Simulation summary

Task: estimate the HSE06 result for a (11-20)-oriented surface of Zr2GaN (R3m) (9.7 Å film) (remark: doubtful: it includes the strain energy of another functional's geometry).
Answer: surface energy per unit area 1.89 J/m²

Task: estimate the PBEsol result for SrMg2In6 (Immm).
Answer: bulk modulus K 40 GPa

Q: What does v2-sregTM give for Sr2Pd2Bi3 (C2/m)?
A: The density of states N(E) averaged over approximately E_F ± 0.2 eV is 0.505 states/eV per atom.

Q: What does HSE06 give for a (001)-oriented surface of YPt4Ge (Pmma) (13.7 Å film)?
A: The density of states N(E) averaged over approximately E_F ± 0.2 eV is 0.290 states/eV per atom.

Task: estimate the revPBE0 result for In2Ga3As2Sb3 (Cm).
Answer: theoretical largest spacing between adjacent energy levels near the Fermi level 0.936 eV and theoretical HOMO-LUMO gap 0.936 eV

Q: What does vdW-DF2 give for Cu3Ge (P6_3/mmc) (remark: doubtful: it includes the strain energy of another functional's geometry)?
A: The heat of formation is 0.24 eV per atom.

Q: What does HSE06 give for calcium on the silver site (Ca_{Ag}) in Ag2CdSiS2Se2 (C2) (1 in 8)?
A: The substitution energy is -1.71 eV.

Task: estimate the PBEsol result for a (100)-oriented surface of CaCoMnGe2 (I-4m2) (7.9 Å film).
Answer: magnetization M 0.60 μB per atom

Task: estimate the HSE06 result for BaMgSiS4 (P2_1/m).
Answer: cell parameter a 6.091 Å, b lattice parameter 6.828 Å and lattice constant c 8.351 Å

Q: What does PBE0-1/3 give for Ba3AsPS8 (P3m1)?
A: The onset energy of strong light absorption (abs. coeff. 10/μm) is 5.309 eV, the reflectance R at λ = 589 nm is 13.19 %, the n at 589 nm is 2.140, the optical constant k at λ = 589 nm is 0.000, the n at 193 nm is 2.903 and the optical constant k at λ = 193 nm is 0.838.

Q: What does SCAN+rVV10 give for a (100)-oriented surface of Pb3Sn2Se2Te3 (C2/m) (19.1 Å film)?
A: The electron affinity (EA) is 4.12 eV.

Q: What does r²SCAN give for La2Pt3AuAl4 (P-4m2)?
A: The density of states N(E) averaged over approximately E_F ± 0.4 eV is 0.640 states/eV per atom.

Q: What does PBEsol give for a (11-20)-oriented surface of Cd4HgSTe4 (R3m) (6.8 Å film)?
A: The electron affinity (EA) is 3.95 eV.

When LaTaO4 (P21/c) is measured, a = 7.63, b = 5.579, c = 7.822 Å (monoclinic P21/c, ceramic, 303 K, powder diffraction, on the paper's own axes).
Q: What does PBEsol give for monoclinic LaTaO4?
A: The cell parameter a is 7.630 Å, the b lattice parameter is 5.536 Å, the lattice constant c is 7.796 Å, the crystallographic density D_x is 7.888 g/cm3, the ⟨d_NN⟩ is 2.031 Å and the β (conventional cell) is 101.1 °.

Task: estimate the HSE06 result for Sr2IrPdO6 (P-1).
Answer: density of states N(E) averaged over approximately E_F ± 0.4 eV 0.006 states/eV per atom and maximum spin magnetic moment on a single atom 1.340 μB

Q: What does PBEsol give for a (11-20)-oriented surface of Au3Ag3In2 (P3m1) (7.4 Å film)?
A: The surface energy per unit area is 0.74 J/m².

Task: estimate the r²SCAN result for YFeRuAsP (C2).
Answer: density of states N(E) averaged over approximately E_F ± 0.4 eV 0.414 states/eV per atom and mixing enthalpy with respect to I4mm YRu2AsP and I4mm YFe2AsP 36.37 meV/atom

Task: estimate the r²SCAN result for a neutral antimony self-interstitial (Sb_{i}) in Zr10AlSnSb4 (C2) (32-atom cell).
Answer: density of states N(E) averaged over approximately E_F ± 0.4 eV 0.630 states/eV per atom

Q: What does MACE-MPA-0 (machine-learned potential) give for arsenic on the tellurium site (As_{Te}) (site 2 of 2) in BaSrTe2 (R3m) (1 in 14)?
A: The substitution energy is 1.85 eV.

Q: What does SCAN+rVV10 give for the (100) surface of CrAsTe (Pca21) (12.6 Å film) (remark: doubtful: it includes the strain energy of another functional's geometry)?
A: The surface energy per unit area is 0.88 J/m².

Task: estimate the HSE12s result for a (0001) film of Mg3Bi2 (about 14 Å thick).
Answer: theoretical direct gap E_g,dir 0.697 eV

Task: estimate the SG4 result for SrCu2O3 (Cmmm).
Answer: density of states N(E) averaged over approximately E_F ± 0.4 eV 0.305 states/eV per atom

Q: What does r2SCAN+SOC give for Nb substituting for Ti in Ti2AlN (P63/mmc) (1 in 16)?
A: The density of states N(E) averaged over approximately E_F ± 0.4 eV is 0.414 states/eV per atom.

Q: What does r²SCAN give for neutral antisite tin on the lead sublattice (Sn_{Pb}) (site 2 of 2) in Pb2CdSnTe4 (P4mm) (32-atom cell)?
A: The density of states N(E) averaged over approximately E_F ± 0.4 eV is 0.110 states/eV per atom.

Task: estimate the HSE06 result for a (11-20)-oriented surface of FrOsF6 (R-3) (4.0 Å film).
Answer: magnetization M 0.38 μB per atom

Q: What does HSE06 give for vanadium on the tungsten site in hR24-WB3 (R-3m) (25% V)?
A: The density of states N(E) averaged over approximately E_F ± 0.4 eV is 0.084 states/eV per atom.

Q: What does LDA+U give for a neutral krypton interstitial (Kr_{i}) in PdCuP2O7 (C2) (33-atom cell) (remark: not the ground state)?
A: The density of states N(E) averaged over approximately E_F ± 0.4 eV is 0.257 states/eV per atom, the spin polarisation near the Fermi level is -20.30 %, the net μ_spin per cell is 3.004 μB and the maximum spin magnetic moment on a single atom is 0.731 μB.

Task: estimate the DD-RSH-CAM result for BaCF (C2/m).
Answer: theoretical largest spacing between adjacent energy levels near the Fermi level 6.624 eV and theoretical HOMO-LUMO gap 6.624 eV

Q: What does LDA give for cadmium on the manganese site (Cd_{Mn}) (site 2 of 2) in CaMn2SnO6 (R3) (1 in 8)?
A: The net μ_spin per cell is 27 μB and the maximum spin magnetic moment on a single atom is 4.633 μB.

Task: estimate the PBEsol result for nitrogen on the oxygen site (N_{O}) (site 1 of 3) in Ca2Co3O8 (C2/m) (1 in 16).
Answer: density of states N(E) averaged over approximately E_F ± 0.4 eV 0.538 states/eV per atom, spin polarisation near the Fermi level -53.79 %, net μ_spin per cell 6.804 μB and maximum spin magnetic moment on a single atom 0.846 μB

Q: What does PBEsol give for platinum on the titanium site (Pt_{Ti}) (15-fold site) in Ti5Si3 (P6_3/mcm) (1 in 20)?
A: The substitution energy is 0.28 eV.

Task: estimate the PET-OMat-S (machine-learned potential) result for phosphorus on the selenium site (P_{Se}) (site 2 of 6) in In3AlSe6 (Cm) (1 in 18) (remark: doubtful: it includes the strain energy of another functional's geometry).
Answer: substitution energy 2.10 eV